Calculated properties

crystal	symmetry	case	method	remark	result	observed
monoclinic Ni3Ag6InSb	Cm	+0.5% uniaxial deformation along [010]	DFT-HSE06	-	calculated energy gap 0.00 eV	-
cubic K2OsBr6	-	-2% uniaxial deformation along [111]	DFT-r2SCAN	-	magnetic moment per atom 0.22 μB per atom	-
hexagonal SrCu3Al2	P6/mmm	-	DFT-PBEsol	-	ΔEf -0.21 eV/atom	-
rhombohedral SnGeSc4Se8	R3m	-	DFT (LDA)	-	calculated energy gap 0.67 eV	-
paramontroseite VO2	-	-	SOGGA11	-	magnetic moment per atom 0.33 μB per atom	-
CrPt5	Pm	-1.2% uniaxial strain along [010]	DFT-HSE06	-	calculated energy gap 0.00 eV	-
Ti6GeSb	Pm-3	-	MACE-MPA-0 (machine-learned potential)	without LO-TO splitting	highest Γ-point phonon frequency 293 cm^-1	-
monoclinic Ta2SiGe3	C2	-	PET-OMAD-S (machine-learned potential)	-	atomic volume 15.4 Å3/atom	-
hexagonal KLuS2	P6_3/mmc	-	DFT-r2SCAN	-	compression modulus 51 GPa	-
Cu2BiScSe4	Amm2	-	PET-OMAD-S (machine-learned potential)	without LO-TO splitting	highest Γ-point phonon frequency 296 cm^-1	-
Cs3NbO4	Imm2	-1.5% biaxial strain in the (001) plane	DFT-r2SCAN	-	E_strained − E_unstrained 2.118 meV atom⁻¹; average in-plane stress (σxx + σyy)/2 (tensile > 0) -0.744 GPa	-
Mo2VN	P63/mmc	-	vdW-DF-cx	doubtful: it includes the strain energy of another functional's geometry	ΔEf -0.17 eV/atom	-
trigonal Hf2NbSe2Te4	P3m1	biaxial ε∥ = +1.5%, (0001) plane	r2SCAN+D3(BJ)	-	atomic volume 28.0 Å3/atom	-
triclinic C4H5BrN2O	P-1	at p = 4 GPa	r2SCAN+D3(BJ)	doubtful: two programs disagree under rVV10	cell length a 6.166 Å	-
YNi3Al2	Cmmm	-	BEEF-vdW	-	ΔEf -0.59 eV/atom	-
monoclinic Rb2NbBr6	C2/m	-	DFT-r2SCAN	-	⟨dNN⟩ (Rb site, 5-fold coordination) 3.750 Å	-
trigonal MgLaCu2Sb2	P-3m1	-	DFT-HSE06	-	D(E) averaged from about 0.2 eV below to about 0.2 eV above EF 0.261 states/eV per atom	-
orthorhombic MnFe3PtNi3	Imm2	-	DFT-PBEsol	-	magnetic moment per atom 1.59 μB per atom	-
C8H12N4	P-1	-	rVV10	-	CBM effective mass 3.47 m₀	-
triclinic CH3N3O2Se	P-1	biaxial ε∥ = -0.8%, (010) plane	HSE06+D3	-	largest C–ligand distance in the first coordination shell 1.089 Å	-
trigonal Au3In2	P-3m1	-	MACE-MPA-0 (machine-learned potential)	-	atomic volume 22.1 Å3/atom	-
Ta2HfGe3C6	P3m1	-	DFT-HSE06	-	ΔEf 0.25 eV/atom	-
monoclinic CaCuO2	P2_1/m	-	r2SCAN+D3(BJ)	-	atomic volume 12.2 Å3/atom	-
orthorhombic VMnIrRh	Pmmm	-	DFT-PBEsol	doubtful	ΘD (elastic) 484.2 K	-
BaSrPb2S4	P2/m	on the lattice of BaSrPb2Se4	PET-MAD-S 1.6 (machine-learned potential)	-	VRH shear modulus G 24.03 GPa; E_Hill 58.21 GPa; polycrystalline Poisson's ratio ν (Hill average) 0.211; longitudinal sound velocity vl (polycrystalline) 3.610 km/s; shear sound speed (polycrystalline) 2.184 km/s; ΘD (elastic) 227.2 K	-
triclinic C7H16F3NO3S	P-1	at p = 1 GPa	r2SCAN+D3(BJ)	-	atomic volume 8.7 Å3/atom	C7H16F3NO3S (P-1) at ambient pressure: volume 10.01 Å³/atom (173 K, diffraction)
monoclinic Pb5ZnSe6	C2/m	-	DFT-r2SCAN	-	cell length a 18.73 Å; b-axis length 4.341 Å; lattice constant c 8.640 Å; density ρ 7.733 g/cm3; avg. NN distance rNN 2.818 Å; β angle of the conventional unit cell 105.7 °	-
rhombohedral ZnIrF6	R-3	-	SevenNet-l3i5 (machine-learned potential)	without LO-TO splitting	highest Γ-point phonon frequency 600 cm^-1	-
trigonal HfMo2Se2Te4	P3m1	at the lattice parameters of TiMo2Se2Te4	DFT (LDA)	-	D(E) averaged from about 0.2 eV below to about 0.2 eV above EF 0.228 states/eV per atom	-
monoclinic Pb4Sn2S3Se3	Cm	-	mBJ	-	calculated Eg^dir 0.761 eV	-
Zr3Rh2PdAlIn2	Amm2	-	rev-vdW-DF2	-	D(E) averaged from about 0.2 eV below to about 0.2 eV above EF 0.529 states/eV per atom	-
WO3	R-3c	on the lattice of TeO3	DFT-r2SCAN	-	compression modulus 100 GPa	unstrained WO3 (P21/c): bulk modulus 27 GPa